{"compound": "BaVS3", "space_group": "Pm-3m", "method": "r²SCAN", "remark": "doubtful", "volume [Å3/atom]": 21.4, "expt.": "BaVS3 (P63/mmc): volume 21.97 Å³/atom (diffraction)"}
{"compound": "Ag3TeF8", "space_group": "C222", "method": "DFT-LDA", "remark": "doubtful: it relaxed to a cell whose proportions differ from the given one's by over 8%", "volume [Å3/atom]": 16.3}
{"compound": "LaTaN2O", "space_group": "Fmmm", "system": "started as Fmmm", "method": "GGA-PBEsol", "volume [Å3/atom]": 12.9}
{"compound": "Pb2HgO2Cl2", "space_group": "C2/m", "method": "DFT-LDA", "volume [Å3/atom]": 20.6}
{"compound": "Ba2CaRuSe6", "space_group": "I4/m", "system": "-2.4% biaxial strain in the (001) plane", "method": "GGA-PBEsol", "volume [Å3/atom]": 25.8}
{"compound": "CdSnMg2Te4", "space_group": "I-4", "method": "AM05", "volume [Å3/atom]": 37.3}
{"compound": "Cu2HgSiSeTe3", "space_group": "Cm", "method": "MACE-MPA-0 (machine-learned potential)", "volume [Å3/atom]": 27.7}
{"compound": "MgBeSi2As4", "space_group": "I-4", "system": "-2% biaxial strain in the (001) plane", "method": "MN15", "volume [Å3/atom]": 20.4}
{"compound": "HgCu8", "space_group": "I4/mmm", "method": "r²SCAN", "volume [Å3/atom]": 12.5}
{"compound": "MgFeC2O6", "space_group": "R-3", "method": "GGA-PBEsol", "volume [Å3/atom]": 9.4}
{"compound": "HfV2C2", "space_group": "Immm", "method": "GGA-PBEsol", "volume [Å3/atom]": 11.8}
{"compound": "Hf6SiAs2", "space_group": "P3", "method": "MACE-MPA-0 (machine-learned potential)", "volume [Å3/atom]": 18.9}
{"compound": "Na4GaCl5", "space_group": "C2/m", "system": "+1% biaxial strain in the (001) plane", "method": "HSE", "volume [Å3/atom]": 24.1}
{"compound": "MgCd2Y3Au2Ag", "space_group": "Amm2", "system": "Amm2 order with 67% unlike pairs", "method": "r²SCAN", "volume [Å3/atom]": 22.6}
{"compound": "Eu2O2Te", "space_group": "P-3m1", "method": "MACE-MPA-0 (machine-learned potential)", "volume [Å3/atom]": 21.6, "expt.": "Eu2O2Te (I4/mmm): volume 19.88 Å³/atom (diffraction)"}
{"compound": "W2FePt9", "space_group": "P4/mmm", "method": "PET-OMat-S (machine-learned potential)", "volume [Å3/atom]": 15.4}
{"compound": "BaNa6P", "space_group": "R-3m", "method": "GGA-PBEsol", "volume [Å3/atom]": 39.4}
{"compound": "chalcopyrite CdSiAs2", "space_group": "I-42d", "system": "at 4 GPa", "method": "GGA-PBEsol", "volume [Å3/atom]": 22.5}
{"compound": "BaLaO6I", "space_group": "P312", "method": "SCAN+rVV10", "volume [Å3/atom]": 17.5}
{"compound": "C6H8FNSe2", "space_group": "P41", "method": "r²SCAN+D3(BJ)", "remark": "doubtful: the cell isn't fully relaxed", "volume [Å3/atom]": 10.3}
{"compound": "HgPbS2", "space_group": "P-4m2", "method": "MACE-MPA-0 (machine-learned potential)", "volume [Å3/atom]": 31.6}
{"compound": "Fe5Ir", "space_group": "Cmmm", "system": "at 2.5 GPa", "method": "MACE-MPA-0 (machine-learned potential)", "volume [Å3/atom]": 12.4}
{"compound": "ScTiNi", "space_group": "P-62m", "method": "PET-OMat-S (machine-learned potential)", "volume [Å3/atom]": 16.9}
{"compound": "MnPtAg2", "space_group": "P4/mmm", "system": "at 2.5 GPa", "method": "HSE", "volume [Å3/atom]": 16.1}
{"compound": "Sr2HfNbS6", "space_group": "P4/mmm", "method": "optB88-vdW", "volume [Å3/atom]": 23.7}
{"compound": "Tl3AsSe3", "space_group": "R3m", "system": "+2.25% uniaxial strain along [1-100]", "method": "rev-vdW-DF2", "volume [Å3/atom]": 30.1, "expt.": "unstrained Tl3AsSe3 (R3m): volume 28.50 Å³/atom (diffraction)"}
{"compound": "MgCdZnHgS4", "space_group": "Pmm2", "method": "r²SCAN", "volume [Å3/atom]": 23.3}
{"compound": "Nb2VMn3", "space_group": "P63/mmc", "system": "spins 120° order", "method": "GGA-PBEsol", "volume [Å3/atom]": 13.2}
{"compound": "AgCu8", "space_group": "P-31m", "system": "+1% uniaxial strain along [1-100]", "method": "PET-OMat-S (machine-learned potential)", "volume [Å3/atom]": 12.5}
{"compound": "Si2CSn", "space_group": "Pmm2", "system": "at 4.5 GPa", "method": "GGA-PBEsol", "volume [Å3/atom]": 15.8}
{"compound": "Sn6S5", "space_group": "C2/m", "system": "-1.6% uniaxial strain along [001]", "method": "r²SCAN", "volume [Å3/atom]": 25.1}
{"compound": "LuTaO4", "space_group": "Cmc21", "method": "MACE-MPA-0 (machine-learned potential)", "volume [Å3/atom]": 13.4, "expt.": "LuTaO4 (P2/c): volume 11.92 Å³/atom (diffraction)"}